Computed values

- zinc-blende beryllium telluride, at 2 GPa: GGA-PBEsol bulk modulus 68 GPa; vs lab value: BeTe (zinc blende (B3), F-43m) at ambient pressure: bulk modulus 66.8 GPa (powder, 300 K)
- AgMo3 (space group P4/mmm): EAM (force field) (remark: doubtful: it relaxed to a cell whose proportions differ from the given one's by over 8%) bulk modulus 210 GPa
- wurtzite magnesium selenide (space group P63mc, no. 186): GGA-PBE bulk modulus 45 GPa; vs lab value: MgSe (Fm-3m): bulk modulus 62.8 GPa (powder, energy-dispersive X-ray diffraction under pressure)
- A15 Nb3Ir: GGA-PBEsol bulk modulus 241 GPa
- tetragonal Ti2MoAl5 (space group P4/mmm, no. 123): PET-OMAD-S (machine-learned potential) bulk modulus 122 GPa
- In2PSb (space group P-4m2): GGA-PBEsol bulk modulus 52 GPa
- Cd2HgSe3 (space group I-4m2): GGA-PBEsol bulk modulus 52 GPa
- rhombohedral ordered In0.5Al0.5N (space group R-3m, no. 166): GGA-PBEsol bulk modulus 215 GPa
- elemental ruthenium, at 4.5 GPa: GGA-PBEsol bulk modulus 371 GPa; vs lab value: Ru (P63/mmc) at ambient pressure: bulk modulus 320.8 GPa (298 K, isothermal)
- rutile GeO2 (space group P42/mnm): GGA-PBEsol bulk modulus 229 GPa; vs lab value: bulk modulus 257.6 GPa (rutile structure, 298 K, adiabatic)
- omega-phase titanium: PET-OMAD-S (machine-learned potential) bulk modulus 102 GPa; vs lab value: bulk modulus 138 GPa (ω)
- 3R-ScCuO2: GGA-PBEsol bulk modulus 150 GPa